Calculated properties

According to PBEsol, AlHfPd2 (P4/mmm) has a resistivity times mean free path, ρλ (mean over directions) of 8.233 10⁻¹⁶ Ω m², a resistivity times mean free path, ρλ (in the basal plane) of 6.699 10⁻¹⁶ Ω m², a resistivity times mean free path, ρλ (along c) of 15.20 10⁻¹⁶ Ω m² and a Poisson's ratio (Hill average) of 0.382.
According to PET-OMat-S (machine-learned potential), chalcopyrite AISe (I-42d) (biaxially strained by +1.5% in the (110) plane) has a volume of 29.4 Å³ per atom. Experimentally, unstrained AgInSe2 (I-42d) has a volume of 27.00 Å³/atom (diffraction).
According to HSE06, LaOs2Al2B (P4/mmm) has a density of states within about 0.2 eV of the Fermi level of 0.266 states/eV per atom.
According to HSE06, Ta2ZrN3 (P-62c) (remark: doubtful: it includes the strain energy of another functional's geometry) has a formation energy of -1.41 eV per atom.
According to PBEsol, W4GaGeC2 (P-6m2) (at the lattice parameters of V4GaGeC2) has a density of states within about 0.2 eV of the Fermi level of 0.467 states/eV per atom.
According to PBEsol, Ba3P2O2S6 (P-3m1) has an elastic constant C33 of 103.5 GPa, an elastic constant C44 of 20.05 GPa, a Poisson's ratio (Hill average) of 0.322, a longitudinal speed of sound in a polycrystal of 3.817 km/s, a transverse speed of sound in a polycrystal of 1.956 km/s and an elastic Debye temperature of 227.5 K.
According to EAM (force field), ZrPtAl (P63/mmc) has a shear modulus (Hill average) of 30.65 GPa, a Young's modulus (Hill average) of 85.10 GPa, an elastic constant C11 of 189.2 GPa, an elastic constant C12 of 115.7 GPa, an elastic constant C13 of 90.76 GPa and an elastic constant C33 of 175.0 GPa.
According to PBEsol, In2GaAlP4 (P3m1) has a lowest optical phonon at the zone centre (negative if imaginary) of 44.64 cm⁻¹, a mean lattice thermal conductivity at 300 K of 26.95 W/(m K), a lattice thermal conductivity across the c axis at 300 K of 30.24 W/(m K), a lattice thermal conductivity along the c axis at 300 K of 20.38 W/(m K) and a mean lattice thermal conductivity at 300 K with a single isotope of each element of 27.19 W/(m K).